First-principles data

Crystal & Space group & System & Functional & Remark & Result & measured \\
\hline
Ga2Pd2Lu & I4/mmm, tetragonal & - & r²SCAN & - & c-axis resistivity scaling figure of merit (ρ0λ) 12.71 10⁻¹⁶ Ω m² & - \\
CuLaO3 & R-3c, rhombohedral & - & PBEsol & - & volume per atom 11.3 A^3/atom & volume = 11.54 Å³/atom (diffraction) \\
Rh4W & I4/mmm, tetragonal & - & HSE06 & without LO-TO splitting & ω_max(Γ) 254 1/cm & - \\
chalcopyrite MgSiN2 & - & - & G0W0+BSE & - & refractive index at 589 nm including excitonic effects 2.102 & - \\
Zn2GeSiP4 & I-4, tetragonal & - & r²SCAN & - & formation enthalpy -0.35 eV/atom & - \\
ZnPbCdMgSe4 & I-4, tetragonal & - & PET-OMAD-S (machine-learned potential) & - & volume per atom 28.3 A^3/atom & - \\
Hg5SeTe4 & Imm2, orthorhombic & - & PET-OMat-S (machine-learned potential) & - & lowest optical phonon frequency at Γ (imaginary shown as negative) 19.49 1/cm & - \\
pseudocubic Si3P4 & P-43m, cubic & (110)-plane biaxial strain: -0.75% & PBEsol on HSE06 bands + SOC & doubtful & spherically averaged electron mobility μn (300 K) 319.9 cm² V⁻¹ s⁻¹; electron mobility μn (avg. in strained plane, T = 300 K) 253.3 cm² V⁻¹ s⁻¹ & - \\
Pd3Se2 & R32, rhombohedral & pressurized to 7.5 GPa & HSEsol & - & volume per atom 17.1 A^3/atom & - \\
ZnMgO2 & R3m, rhombohedral & (0001)-plane biaxial strain: +1% & PET-MAD-S 1.6 (machine-learned potential) & - & volume per atom 12.0 A^3/atom & - \\
Zr3Pt2LiZn3 & P-62m & - & PBEsol & without LO-TO splitting & ω_max(Γ) 439 1/cm & - \\
MgPbSrO2ICl & Cm, monoclinic & - & optB88-vdW & - & hole eff. mass (directional harmonic avg.) 1.130 m_0 & - \\
TeO2 & Fdd2, orthorhombic & [100]–[010] shear strain: +3% & PBEsol & doubtful: it relaxed to a cell whose proportions differ from the given one's by over 8% & strain energy per atom 4.353 meV/atom; σ_shear 3.011 GPa & - \\
HgCd3S2Se2 & R3m, rhombohedral & - & LDA & - & elastic constant C44 14.35 GPa; ν_VRH 0.373; isotropic aggregate VP 3.688 km s⁻¹; transverse wave speed cT in a polycrystalline solid 1.659 km s⁻¹; Debye temperature ΘD from the average sound velocity 187.9 K & - \\
Mg2AgGaTe4 & I-42m & +3% uniaxial strain along [001] & HISS & - & calculated minimum vertical band gap 2.556 eV; strain energy per atom 2.553 meV/atom; stress along the uniaxial loading direction (positive for tension) 0.891 GPa & - \\
Tl2SnZn2Te4 & C2/m & - & HISS+SOC & - & calculated band gap Eg 0.85 eV & - \\